First-principles data

| Compound | Symmetry | Case | Functional | Remark | Volume per atom [Å³ per atom] | experimental value |
|---|---|---|---|---|---|---|
| F | R-3m | at 6 GPa | vdW-DF2 | - | 11.1 | - |
| CuInSeS | P1 | P1 order with 58% unlike pairs | r²SCAN | - | 22.9 | - |
| hcp indium | P63/mmc, #194 | - | GGA-PBEsol | doubtful | 25.8 | In (I4/mmm): volume = 26.02 Å³/atom (diffraction) |
| germyl chloride | Cmc21, #36 | at 2 GPa | r²SCAN+D3(BJ)-ATM | - | 13.8 | - |
| vanadium ditelluride | P63mc, #186 | at 2 GPa | DFT-LDA | doubtful | 22.6 | VTe2 (C2/m) at ambient pressure: volume = 24.47 Å³/atom (diffraction) |
| Hg2SnF6 | P-62m, #189 | - | SevenNet-0 (machine-learned potential) | - | 17.0 | - |
| dhcp aluminum | P63/mmc, #194 | - | MS2 | - | 16.3 | Al (Fm-3m): volume = 16.41 Å³/atom (diffraction) |
| Cu4Ge2SeSTe4 | Cm | - | HSE | - | 24.6 | - |
| V7Mo | I4/mmm | - | r²SCAN | - | 13.6 | - |
| GaCo4 | I4/m, #87 | -1.2% biaxial strain in the (001) plane | MACE-MPA-0 (machine-learned potential) | - | 11.3 | - |
| W5Mo2 | R-3m, #166 | - | r²SCAN+D3(BJ)-ATM+SOC | - | 15.8 | - |
| C12H24N2S2 | P-1, #2 | - | r²SCAN+rVV10 | - | 8.7 | - |